First-principles data

When unstrained ZnO (P63mc) is measured, the highest zone-centre phonon is 551.7 cm⁻¹ (single crystal, 10 K, inelastic neutron scattering). vdW-DF2 gives ZnO [P42/mnm] (-2.25% uniaxial strain along [100]) (remark: without LO-TO splitting) a top optical phonon of 541 cm⁻¹.
MACE-MPA-0 (machine-learned potential) predicts that cubic CsHgCl3 [Pm-3m] (+1.5% uniaxial strain along [110], other dimensions held) (remark: without LO-TO splitting) has a top optical phonon of 184 cm⁻¹.
PET-OMat-S (machine-learned potential) predicts that C3PbSi2 [P3m1, #156] (remark: without LO-TO splitting) has a top optical phonon of 849 cm⁻¹.
PW91 predicts that SSe2TeZn4 [P-42m, #111] (remark: without LO-TO splitting) has a top optical phonon of 261 cm⁻¹.
DFT (PBE) predicts that AgS3 [Im-3m, #229] (remark: without LO-TO splitting) has a top optical phonon of 283 cm⁻¹.
SevenNet-l3i5 (machine-learned potential) predicts that CO8Sn3 [Cmmm, #65] (remark: without LO-TO splitting) has a top optical phonon of 814 cm⁻¹.
DFT (PBE) predicts that Al3AsSb2 [P3m1, #156] (remark: without LO-TO splitting) has a top optical phonon of 345 cm⁻¹.
DFT (PBE) predicts that calcium chloride [Fm-3m, #225] (in the unit cell of SrCl2) (remark: without LO-TO splitting) has a top optical phonon of 149 cm⁻¹.
PET-OMat-S (machine-learned potential) gives IrSi2Zr [Pmn21, #31] (remark: without LO-TO splitting) a top optical phonon of 369 cm⁻¹.
r2SCAN meta-GGA predicts that B2Os2Th [Fddd, #70] (ε_biax = +1.5% in the (010) plane) (remark: without LO-TO splitting) has a top optical phonon of 765 cm⁻¹.
PET-OMat-S (machine-learned potential) predicts that Mg4SSe2Te [Pm, #6] (remark: without LO-TO splitting) has a top optical phonon of 312 cm⁻¹.
DFT (PBE) predicts that γ-titanium aluminide [P4/mmm, #123] (remark: without LO-TO splitting) has a top optical phonon of 303 cm⁻¹.